Simulation summary

RPBE gives a slab model of the (11-20) surface of LaLuO3 (lanthanum lutetium oxide) (approximately 8 Å thick, indexed in the unit cell of the ordered structure) an electron affinity of 1.33 eV.

DFT-PBE predicts that a neutral P-on-As antisite in Al2PAs in P3m1 (36-atom cell, from the pure elements) has a formation enthalpy of -0.33 eV.

PW91 gives AlBN2 in P-4m2 (remark: doubtful: the cell and its end members may not have kept one structure) a formation energy referenced to the F-43m phases of BN and AlN of 336.6 meV/atom.

DFT (LDA) gives the (10-10) surface plane of Mo3CrN4 (molybdenum chromium nitride) in P-3m1 (7.4 Å slab) (remark: doubtful) an electron work function of 5.24 eV.

PW91 predicts that an isolated sheet of Hf3S4Se2 has an ionization potential of 5.94 eV.

PBE+D3(BJ) predicts that an isolated sheet of 3R-MoSSe in R3m (layer count 2) (remark: doubtful) has an ionization potential of 5.75 eV.

MEAM (force field) predicts that the (110) surface plane of Pd-Ni compound PdNi3 in Pmmm (8.3 Å slab) has a γ_surf of 1.50 J/m^2.

DFT-PBE gives B2SbAs in P-4m2 an atomic volume of 16.1 Å³/atom.

DFT-PBEsol gives the Ni-Ag-Cu compound NiAgCu2 in I-4m2 an atomic volume of 12.4 Å³/atom.

MACE-MPA-0+D3(BJ) (machine-learned potential) gives the (110) surface plane of chalcopyrite lithium indium ditelluride (4.6 Å slab) a γ_surf of 0.34 J/m^2.

DFT-PBE predicts that Cs2RbSn3Br9 in P-3m1 has a directionally averaged hole effective mass (harmonic mean) of 0.066 m₀.

MS2 predicts that the (001) surface plane of Ba2HfO4 (barium hafnium oxide) in I4/mmm (20.4 Å slab) has an electron affinity of 0.72 eV.

DFT (LDA) gives an isolated sheet of H4MgMnO4 (remark: not the ground state) a magnetic moment of 0.50 μB/atom.

DFT-PBEsol predicts that VWO4 (vanadium tungsten oxide) in Pc has a magnetic moment of 0.18 μB/atom.

DFT-PBEsol predicts that V substituting for W (next to 1 Ge and 9 Si) in W3GeSi5 in Fmm2 (1 in 9) has an energy of substitution of -0.38 eV.

DFT-PBEsol gives the Mo-W-Re compound MoW2Re in Ama2 a density of states within about 0.4 eV of the Fermi energy of 0.726 states/eV per atom and a formation energy referenced to the Pm-3n phases of W3Re and Mo3Re of -4.981 meV/atom.

DFT-PBE gives Be2CaAsP in C2/m (remark: doubtful) an εs of 15.9.

DFT-PBE predicts that Ge_i× in Si3Ge in Imm2 (supercell size: 32 atoms) has a calculated E_gap (HOMO-LUMO) of 0.000 eV.

PET-OMat-S (machine-learned potential) gives V_N× in wurtzite gallium mononitride (in-plane strain: +2% biaxial, plane: (0001), cell size: 36 atoms, μ_Ga at the Ga-rich limit) a formation enthalpy of 1.80 eV.

DFT-PBEsol gives Ga3As2Sb in Imm2 an atomic volume of 24.5 Å³/atom.

PBE+D3 gives an isolated sheet of In3GaSe4 (indium gallium selenide) in Pm (thickness 1 layer) (remark: doubtful: it includes the strain energy of another functional's geometry) an enthalpy of formation of -0.47 eV per atom.

PET-OMAD-S+D3(BJ) (machine-learned potential) predicts that In6P3SbAs2 in P31m has a GH of 24.45 GPa, a VRH Young's modulus of 64.71 GPa, a maximum zone-centre phonon frequency ω_max of the modelled cell of 321.4 1/cm, a formation energy referenced to the P3m1 phases of In2PAs and In2PSb of -1.610 meV/atom, a VRH Poisson's ratio of 0.323 and an empirical Vickers hardness estimate of 3.692 GPa.

DFT-PBE gives NbCu3Se2S2 in Cmm2 a mean clamped-ion dielectric constant of 6.867 and a long-wavelength index of refraction (isotropic average) of 2.620.

MS2 predicts that the (010) surface of NaNO2 in Imm2 (10.8 Å film) has an electron affinity of 4.16 eV.

HSE06@PBE gives a slab model of the (11-20) surface of KYF4 (potassium yttrium tetrafluoride) (roughly 8 angstroms thick, using the ordered phase's crystallographic axes, outermost potassium atoms replaced by sodium) an electron affinity of 1.22 eV.

MACE-MPA-0 (machine-learned potential) gives the Y-Ni-Pd-Al compound Y3NiPd2Al3 in P-6 an incompressibility of 82 GPa.

DFT-r2SCAN predicts that V_O× (next to 2 Cd and 4 Mg) in Mg2CdZnO4 (magnesium cadmium zinc oxide) in P4/mmm (supercell size: 32 atoms) has an average displacement of first-nearest-neighbor atoms away from the defect site of -0.085 angstrom and a maximum atomic displacement in the host lattice of 0.650 angstrom.

PBE+D3(BJ) predicts that a sheet of BiSbSe3 in C2/m (1 layer) has a cleaving energy of 0.41 J/m^2.

DFT-PBEsol gives La2FeAlO6 (lanthanum iron aluminum oxide) in R-3 a highest spin moment of any atom of 0.880 μ_B.

LDA (VWN) gives an isolated sheet of skippenite (Bi2Se2Te) in R-3m (layer count 2) a calculated Eg^dir of 0.642 eV. Measurements on bulk Bi2Se2Te (alloy, R-3m) find a band gap of 0.25 eV (ARPES at 10-80 K).

DFT-PBEsol gives Co_Ru (site 1 of 2) in triclinic ruthenium tetraphosphide (1 of 6 replaced) a unit-cell parameter a of 4.696 angstrom, a b-axis length of 7.058 angstrom, a c lattice constant of 7.489 angstrom, a mean dopant-site bond length (CN = 6) of 2.297 angstrom and a per-atom volume change ΔV/V0 of -1.130 %.

DFT-PBEsol gives the Fe-Co-Ni compound Fe3Co2Ni in P4/mmm a unit-cell parameter a of 2.835 angstrom and a c lattice constant of 8.194 angstrom.